Relaxed structures from a DFT study of ZnO (P63mc) with Zr on 2.78% of the Zn sites (1.2×10²¹ cm⁻³); periodic array of neutral dopants, at the undoped r2SCAN lattice

They can include metastable forms, forms that only their symmetry keeps from distorting, and reference structures, such as a clean host or a free molecule. Many lattices were held, and may come from another functional.

A doped cell (36 O, 35 Zn and 1 Zr atoms), relaxed in r2SCAN on the undoped crystal's lattice:
72
Lattice="9.7064 0 0 4.8532 8.406 0 0 0 10.4233" pbc="T T T"
Zn 6.408 1.932 0.019
Zn 9.77 1.932 0.019
Zn 4.877 4.583 0.019
Zn 11.3 4.583 0.019
Zn 8.089 4.67 0.003
Zn 6.558 7.495 0.019
Zn 9.62 7.495 0.019
O 3.235 1.868 1.945
O 12.942 7.472 1.906
O 6.482 1.856 1.972
O 9.696 1.856 1.972
O 4.848 4.685 1.972
O 8.089 4.67 1.966
O 11.329 4.685 1.972
O 6.455 7.469 1.972
O 9.722 7.469 1.972
Zn 1.63 0.941 2.602
Zn 4.841 0.941 2.602
Zn 3.235 3.722 2.602
Zn 6.475 3.739 2.605
Zn 9.702 3.739 2.605
Zn 8.089 6.533 2.605
Zn 8.089 0.991 2.683
Zn 4.902 6.51 2.683
Zn 11.275 6.51 2.683
O 1.621 0.936 4.567
O 4.85 0.936 4.567
O 8.089 0.912 4.628
O 3.235 3.732 4.567
O 6.471 3.736 4.57
O 9.706 3.736 4.57
O 4.834 6.549 4.628
O 8.089 6.538 4.57
O 11.343 6.549 4.628
Zn 3.235 1.868 5.199
Zn 6.451 1.876 5.195
Zn 9.727 1.876 5.195
Zn 4.85 4.648 5.195
Zn 11.328 4.648 5.195
Zn 8.089 4.67 5.191
Zn 6.488 7.486 5.195
Zn 9.689 7.486 5.195
Zn 12.942 7.472 5.301
O 3.235 1.868 7.176
O 6.454 1.875 7.177
O 9.723 1.875 7.177
O 4.85 4.652 7.177
O 8.089 4.67 7.167
O 11.327 4.652 7.177
O 6.485 7.483 7.177
O 9.692 7.483 7.177
O 12.942 7.472 7.353
Zn 8.089 1.007 7.709
Zn 4.917 6.501 7.709
Zn 11.261 6.501 7.709
Zn 1.629 0.941 7.798
Zn 4.842 0.941 7.798
Zn 3.235 3.723 7.798
Zn 6.48 3.741 7.783
Zn 9.698 3.741 7.783
Zn 8.089 6.528 7.783
O 1.604 0.926 9.782
O 4.867 0.926 9.782
O 8.089 0.967 9.784
O 6.486 3.744 9.764
O 9.692 3.744 9.764
O 3.235 3.752 9.782
O 4.882 6.521 9.784
O 8.089 6.521 9.764
O 11.296 6.521 9.784
Zr 12.942 7.472 10.34
Zn 3.235 1.868 10.399
